Task: estimate the DFT (r2SCAN) result for WP2 (tungsten phosphide) (C2/m) (-1.5% equibiaxial strain in (100)).
Answer: cell volume per atom 14.4 Å³ per atom
In experiments on unstrained WP2 (C2/m), the volume is 14.60 Å³/atom (diffraction).